Calculated properties

Pb2Cd2SSe3 (space group Cm), at 1.5 GPa by BEEF-vdW (remark: doubtful) → conduction-band effective mass 0.21 m_e
Pt2PdSe6 (platinum palladium selenide) (space group P-31c, No. 163) by optB88-vdW → mean density of states in a window of roughly ±0.4 eV centred on E_F 0.328 states/eV per atom
Ag2CuInS4 (silver copper indium sulfide) (space group I-42m, No. 121) by PBEsol → V/N 21 A^3/atom
HfTiTe4 (hafnium titanium telluride) (space group P-1, No. 2) by PET-OMat-S (machine-learned potential) (remark: doubtful: it includes the strain energy of another functional's geometry) → energy relative to the ordered P2/m structure -1.602 meV per atom
Fe-Ni compound Fe7Ni2 (space group P-3m1, No. 164) by EAM (force field) → isotropic shear modulus μ (Hill approximation) 66.33 GPa, Hill-averaged Young's modulus 174.9 GPa, elastic modulus C11 281.6 GPa, elastic modulus C12 113.4 GPa, elastic modulus C13 85.82 GPa, elastic modulus C33 310.0 GPa
Ba3S (barium sulfide) (space group Cmme, No. 67) by PBEsol → enthalpy of formation -0.9 eV per atom
Fe2CoGe (space group P4/mmm) by PBEsol → V/N 11 A^3/atom
BaNiPb2 (space group Cmcm), +1% uniaxial strain along [100] by HSE06 → mean density of states in a window of roughly ±0.2 eV centred on E_F 0.515 states/eV per atom, strain-induced change in total energy 0.497 meV per atom, axial stress under uniaxial loading (tensile positive) 0.521 GPa
Zr2Si (space group Pnma), +1.2% biaxial strain in the (001) plane by r²SCAN → V/N 20 A^3/atom; vs measured: unstrained Zr2Si (I4/mcm): volume 19.39 Å³/atom (diffraction)
dimercury diiodide (HgI) (space group I4/mmm, No. 139), at a pressure of 1 GPa by HSE06+D3 → unit-cell edge length a 4.862 angstrom, cell parameter along the c axis 11.68 angstrom, crystal density 7.880 g cm⁻³, mean nearest-neighbour distance 2.685 angstrom, d_min(Hg–first shell) 2.621 angstrom, longest Hg–X distance (X = first-shell neighbor) 2.750 angstrom; vs measured: HgI (tetragonal, I4/mmm) at ambient pressure: a = 4.93 Å, density 7.7 g/cm³ (X-ray density)
Ir-In compound IrIn2 (space group Fm-3m, No. 225) by sX-LDA → V/N 21 A^3/atom
TaMoAsP (space group Imm2) by PBEsol → enthalpy of formation -0.7 eV per atom
Rh-Co compound Rh4Co5 (space group I4/mmm, No. 139) by SOGGA → enthalpy of formation 0.1 eV per atom
NaLi2Rh3S6 (sodium lithium rhodium sulfide) (space group R-3, No. 148), uniaxially strained by +0.8% along [0001] by mTASK → directionally averaged hole effective mass (harmonic mean) 1.235 m_e
CsZnBiBr6 (cesium zinc bismuth bromide) (space group P-31c, No. 163) by PET-MAD-S 1.6 (machine-learned potential) → enthalpy of formation -1.3 eV per atom
Bi2S2Se (space group Immm, No. 71) by PET-OMat-S (machine-learned potential) (remark: without LO-TO splitting) → highest phonon wavenumber at q = 0 (without LO–TO splitting) 215 cm-1
TmTlTe2 (thulium thallium telluride) (space group R-3m, No. 166) by HSE06 (remark: not the ground state) → mean density of states in a window of roughly ±0.2 eV centred on E_F 0.438 states/eV per atom, near-E_F spin polarization -98.79 %, largest local magnetic moment (spin contribution) 1.975 Bohr magnetons
Hf-Rh-Ru compound Hf5RhRu4 (space group P4/mmm, No. 123) by LAK → mean density of states in a window of roughly ±0.2 eV centred on E_F 0.267 states/eV per atom
Cs2TlCl5 (cesium thallium chloride) (space group I4mm, No. 107) by r²SCAN → enthalpy of formation -1.6 eV per atom
La2Cd2Ge (space group Cmcm) by r²SCAN → enthalpy of formation -0.6 eV per atom
ZnHfN2 (zinc hafnium nitride) (space group P3m1, No. 156) by SCAN+rVV10 → V/N 12 A^3/atom
In2Ga3N4Sb (space group R3m, No. 160) by PBEsol → mean density of states in a window of roughly ±0.2 eV centred on E_F 0.101 states/eV per atom
GeHfO3 (space group R3m) by LDA → enthalpy of formation -2.8 eV per atom
Ca-Au-In compound CaAuIn (space group Pnma, No. 62), at a pressure of 4 GPa by r²SCAN → mean density of states in a window of roughly ±0.4 eV centred on E_F 0.400 states/eV per atom